Calculated properties

[DD-r2SCANH with spin-orbit coupling] sulvanite Cu₃NbSe₄, on the r2SCAN structure: computed lowest direct bandgap = 2.88 eV; vs measured: smallest direct gap 2.45 eV (powder, optical absorption)
[DFT (LDA)] Sc₂Al (space group #194): a = 4.795 Å, lattice parameter c = 6.004 Å; vs measured: a = 4.888, c = 6.166 Å (Ni2In type, powder, X-ray diffraction)
[r2SCANh] tetragonal YPO₄ (remark: the highest polar mode's): Γ-point TO mode frequency = 1074 cm-1
[r2SCAN0] TiS₃ (space group #11), on the r2SCAN+rVV10 structure: computed lowest direct bandgap = 2.00 eV; vs measured: band gap 1.0 eV
[rev-vdW-DF2] type-II clathrate Na₃Si₁₇: longitudinal sound velocity = 7.74 km/s, shear wave velocity = 4.45 km/s, Debye temperature (ΘD) = 541 K; vs measured: Debye temperature 575 K (type-II clathrate, calorimetric, heat capacity)
[optB86b-vdW] NaCl-type LaS: a = 5.845 Å; vs measured: a = 5.788 Å (diffraction)
[MS2] Tb₄GaSbS₉ (space group #41): a = 13.474 Å, cell length b = 13.774 Å, lattice parameter c = 14.085 Å; vs measured: a = 13.53, b = 13.85, c = 14.05 Å (293 K, diffraction, on the paper's own axes)
[optB86b-vdW] C14 ScFe2 (space group P63/mmc): μ_spin(Sc) = 0.33 Bohr magnetons, μ_spin(Fe) = 1.58 Bohr magnetons